1. Li2HfMoO6 (space group C2), -2.4% biaxial strain in the (010) plane: GGA-PBE lattice constant a 4.976 Å, lattice constant b 9.898 Å, lattice constant c 5.004 Å, density 5.273 g/cm³, mean distance to the nearest neighbour 1.939 Å, shortest distance from Hf to its first shell of neighbours 2.020 Å
2. monoclinic Nb2CoAlS2 (space group Pm, monoclinic), under uniaxial strain of -1.5% in the [100] direction: GGA-PBE lattice constant a 4.951 Å, lattice constant b 3.368 Å, lattice constant c 5.911 Å, density 6.107 g/cm³, mean distance to the nearest neighbour 2.346 Å, shortest distance from Nb to its first shell of neighbours 2.457 Å
3. tetragonal ordered Hf0.5Zr0.5O2 (space group P-4m2, tetragonal), -1.6% biaxial strain parallel to (001): GGA-PBE lattice constant a 3.548 Å, lattice constant c 5.294 Å, density 8.316 g/cm³, mean distance to the nearest neighbour 2.056 Å, shortest distance from Hf to its first shell of neighbours 2.050 Å, longest distance from Hf to its first shell of neighbours 2.050 Å
4. tetragonal TiWRu2 (space group P4/mmm, tetragonal): r²SCAN lattice constant a 2.978 Å, lattice constant c 6.584 Å, density 12.34 g/cm³, mean distance to the nearest neighbour 2.640 Å, shortest distance from Ru to its first shell of neighbours 2.607 Å, longest distance from Ru to its first shell of neighbours 3.074 Å
5. Ti3NbCo8 (space group R3m), -1.5% biaxial strain in the (11-20) plane: GGA-PBEsol lattice constant a 4.618 Å, lattice constant c 22.47 Å, density 8.391 g/cm³, strain normal to the (11-20) plane 1.112 %
6. ScNi4Zn8 (space group I4/mmm): GGA-PBE lattice constant a 8.460 Å, lattice constant c 5.039 Å
7. rhombohedral CdMg4S4Te (space group R3m, rhombohedral), +2% biaxial strain parallel to (0001): GGA-PBE lattice constant a 4.240 Å, lattice constant c 50.24 Å, density 2.965 g/cm³, mean distance to the nearest neighbour 2.523 Å, shortest distance from Te to its first shell of neighbours 2.769 Å, longest distance from Te to its first shell of neighbours 2.826 Å
8. tetragonal Ca3MnReO7 (space group I4mm, tetragonal): GGA-PBEsol lattice constant a 3.804 Å, lattice constant c 19.63 Å, density 5.534 g/cm³, mean distance to the nearest neighbour 2.011 Å
9. orthorhombic HfGe2TiO8 (space group Pmm2, orthorhombic), under uniaxial strain of +1% in the [010] direction: PBE+D3(BJ) lattice constant a 3.059 Å, lattice constant b 3.717 Å, lattice constant c 11.87 Å, density 6.148 g/cm³, mean distance to the nearest neighbour 1.891 Å, shortest distance from O to its first shell of neighbours 1.808 Å
10. monoclinic ordered NiGe0.5Si0.5 (space group P2_1, monoclinic), +2.4% biaxial strain parallel to (001): GGA-PBEsol lattice constant a 4.696 Å, lattice constant b 4.634 Å, lattice constant c 4.451 Å, density 7.480 g/cm³, mean distance to the nearest neighbour 2.376 Å, shortest distance from Si to its first shell of neighbours 2.348 Å
11. Pd5AgSn2 (space group Amm2), at 5 GPa: GGA-PBEsol lattice constant a 4.574 Å, lattice constant b 5.681 Å, lattice constant c 9.585 Å, density 11.70 g/cm³, mean distance to the nearest neighbour 2.758 Å, mean distance from the Pd site to its 12 nearest neighbours 2.803 Å
12. tetragonal Fe3Co2Ni (space group P4/mmm, tetragonal): GGA-PBE lattice constant a 2.877 Å, lattice constant c 8.335 Å, density 8.282 g/cm³, mean distance to the nearest neighbour 2.457 Å
13. InAl7N8 (space group Cm), +0.8% uniaxial strain along [100]: GGA-PBEsol lattice constant a 21.27 Å, lattice constant b 3.153 Å, lattice constant c 5.481 Å, density 3.893 g/cm³, mean distance to the nearest neighbour 1.904 Å, shortest distance from In to its first shell of neighbours 2.068 Å
14. tetragonal perovskite PbTiO3, +1.6% biaxial strain parallel to (001): GGA-PBEsol lattice constant a 3.937 Å, lattice constant c 4.047 Å, density 8.022 g/cm³, mean distance to the nearest neighbour 2.016 Å, shortest distance from Pb to its first shell of neighbours 2.530 Å, longest distance from Pb to its first shell of neighbours 2.812 Å; vs measured: unstrained PbTiO3 (P4mm): density 7.78 g/cm³ (ceramic); unstrained PbTiO3 (P4mm): a = 3.9, c = 4.151 Å (diffraction)
15. tetragonal MgPb (space group P4/mmm, tetragonal), +1.2% biaxial strain parallel to (001): GGA-PBE lattice constant a 3.739 Å, lattice constant c 3.838 Å, density 7.163 g/cm³, mean distance to the nearest neighbour 3.267 Å, shortest distance from Pb to its first shell of neighbours 3.267 Å, longest distance from Pb to its first shell of neighbours 3.838 Å
16. delta3-MoN, under uniaxial strain of +1% in the [0001] direction: GGA-PBE lattice constant a 5.728 Å, lattice constant c 5.729 Å, density 8.973 g/cm³, mean distance to the nearest neighbour 2.154 Å, shortest distance from Mo to its first shell of neighbours 2.138 Å, longest distance from Mo to its first shell of neighbours 2.238 Å; vs measured: unstrained MoN (hexagonal): density 9.18 g/cm³ (theoretical density); unstrained MoN (hexagonal, P63mc): a = 5.725, c = 5.608 Å (superstructure cell with doubled axes)
17. tetragonal Er2EuPt2 (space group P4/mbm, tetragonal): PBE+U lattice constant a 8.042 Å, lattice constant c 3.759 Å
18. Sr2ZrTiO6 (space group P4mm): GGA-PBEsol lattice constant a 4.000 Å, lattice constant c 8.141 Å, density 5.231 g/cm³, mean distance to the nearest neighbour 2.100 Å
19. tetragonal ordered Ge0.2Si0.8C (space group I-4m2, tetragonal), under uniaxial strain of -2.4% in the [110] direction: GGA-PBEsol lattice constant a 3.084 Å, lattice constant c 22.12 Å, density 3.869 g/cm³, mean distance to the nearest neighbour 1.890 Å, shortest distance from Si to its first shell of neighbours 1.879 Å, longest distance from Si to its first shell of neighbours 1.888 Å
20. Mg6S4TeSe (space group P3), -3.6% biaxial strain in the (0001) plane: GGA-PBEsol lattice constant a 6.919 Å, lattice constant c 6.865 Å, density 2.804 g/cm³, mean distance to the nearest neighbour 2.453 Å, shortest distance from Te to its first shell of neighbours 2.704 Å, longest distance from Te to its first shell of neighbours 2.775 Å
21. tetragonal Na3VO4 (space group I-42m, tetragonal), P = 4 GPa: GGA-PBE lattice constant a 4.944 Å, lattice constant c 9.361 Å, density 2.669 g/cm³, mean distance to the nearest neighbour 1.925 Å, mean distance from the Na site to its 4 nearest neighbours 2.258 Å; vs measured: Na3VO4 (cubic) at ambient pressure: density 2.722 g/cm³
22. Re3Mn3In2C2 (space group P-4m2), -1.5% biaxial strain in the (001) plane: GGA-PBEsol (remark: not the ground state) lattice constant a 3.970 Å, lattice constant c 8.059 Å, density 12.77 g/cm³, mean distance to the nearest neighbour 2.147 Å, shortest distance from Re to its first shell of neighbours 1.987 Å, longest distance from Re to its first shell of neighbours 2.086 Å
23. trigonal Pb3Si5C4 (space group P3m1, trigonal), P = 4 GPa: GGA-PBEsol lattice constant a 3.309 Å, lattice constant c 20.57 Å, density 6.897 g/cm³, mean distance to the nearest neighbour 2.047 Å, shortest distance from C to its first shell of neighbours 1.625 Å, longest distance from C to its first shell of neighbours 1.835 Å
24. tetragonal MnCoNi6 (space group P4/mmm, tetragonal): GGA-PBEsol lattice constant a 3.486 Å, lattice constant c 7.003 Å, density 9.095 g/cm³, mean distance to the nearest neighbour 2.448 Å, shortest distance from Mn to its first shell of neighbours 2.465 Å, longest distance from Mn to its first shell of neighbours 2.498 Å
25. rhombohedral ordered ZnSe0.25Te0.75 (space group R3m, rhombohedral), under uniaxial strain of -1.5% in the [0001] direction: GGA-PBE lattice constant a 4.314 Å, lattice constant c 41.40 Å, density 5.400 g/cm³, mean distance to the nearest neighbour 2.595 Å, shortest distance from Zn to its first shell of neighbours 2.472 Å, longest distance from Zn to its first shell of neighbours 2.657 Å
26. trigonal CuSbCl2I2 (space group P3m1, trigonal), P = 2 GPa: PBE+D3(BJ) lattice constant a 4.052 Å, lattice constant c 11.01 Å, density 5.409 g/cm³, mean distance to the nearest neighbour 2.773 Å, shortest distance from Cu to its first shell of neighbours 2.693 Å, longest distance from Cu to its first shell of neighbours 2.717 Å
27. CuCo2CrO4 (space group C2/m), +0.5% biaxial strain in the (001) plane: GGA-PBEsol lattice constant a 11.53 Å, lattice constant b 2.862 Å, lattice constant c 4.901 Å, density 6.177 g/cm³, mean distance to the nearest neighbour 1.887 Å, shortest distance from Cr to its first shell of neighbours 1.886 Å
28. orthorhombic Cr3Pd5Cu4 (space group Pmmn, orthorhombic): GGA-PBE lattice constant a 5.430 Å, lattice constant b 13.20 Å, lattice constant c 4.721 Å
29. CrS2 (space group P-3m1): rev-vdW-DF2 lattice constant a 3.310 Å, lattice constant c 5.297 Å, density 3.838 g/cm³, mean distance to the nearest neighbour 2.339 Å, shortest distance from S to its first shell of neighbours 2.339 Å, longest distance from S to its first shell of neighbours 2.339 Å
30. cubic WO3: GGA-PBE lattice constant a 3.827 Å, density 6.866 g/cm³, mean distance to the nearest neighbour 1.914 Å; vs measured: a = 3.772 Å (powder); WO3 (P21/c): density 7.16 g/cm³ (crystalline, approximate)
31. tetragonal Gd2Au2Cd (space group P4/mbm, tetragonal): PBE+U lattice constant a 7.991 Å, lattice constant c 3.846 Å
32. Ta2Nb2C3Si (space group R3m): LDA lattice constant a 3.105 Å, lattice constant c 35.38 Å, density 10.32 g/cm³, mean distance to the nearest neighbour 2.244 Å